{"formula": "ZrTiZn", "sg": "I4mm, #107", "xc": "PET-OMat-S (machine-learned potential)", "elastic constant C44 [GPa]": 76.79, "Poisson's ratio (Voigt–Reuss–Hill average)": 0.296, "longitudinal acoustic velocity (polycrystalline average) [km s⁻¹]": 5.072, "transverse wave speed cT in a polycrystalline solid [km s⁻¹]": 2.730, "Debye temperature (elastic) [K]": 343.6}
{"formula": "LaYHgZn", "sg": "F4̄3m, #216", "xc": "PBEsol", "volume per atom [Å³ per atom]": 25}
{"formula": "ordered Mg₀.₅Cd₀.₂₅Zn₀.₂₅Te", "sg": "P4̄2m, #111", "xc": "PBEsol+U", "lowest optical phonon frequency at Γ (imaginary shown as negative) [cm^-1]": 40.62, "one-third of the trace of the high-frequency dielectric tensor": 7.042, "zero-frequency electronic refractive index (directional average)": 2.654, "extraordinary minus ordinary refractive index": -0.030}
{"formula": "ordered Sr₀.₅Ca₀.₅Te", "sg": "P4/mmm, #123", "xc": "LDA", "volume per atom [Å³ per atom]": 33}
{"formula": "ordered In₀.₂₅Al₀.₇₅As₀.₂₅Sb₀.₇₅", "sg": "R3m, #160", "case": "on the lattice of GaAl3AsSb3", "xc": "PET-OMAD-S (machine-learned potential)", "remark": "without LO-TO splitting", "highest Γ-point phonon frequency [cm^-1]": 365}
{"formula": "CuAsSe", "sg": "Pnma, #62", "xc": "HSE06", "volume per atom [Å³ per atom]": 22, "measured": "CuAsSe (Pbcn): volume 21.29 Å³/atom (diffraction)"}
{"formula": "TiWNiAl", "sg": "F4̄3m, #216", "xc": "optB88-vdW", "remark": "without LO-TO splitting", "highest Γ-point phonon frequency [cm^-1]": 301}
{"formula": "Sc₂Co₃Ir", "sg": "R3̄m, #166", "xc": "SevenNet-l3i5 (machine-learned potential)", "enthalpy of formation [eV/atom]": -0.5}